{"formula": "double perovskite WCa3O6", "xc": "DFT-HSE06", "V/N [Å^3/atom]": 12.9, "measured": "volume = 12.91 Å³/atom (diffraction)"}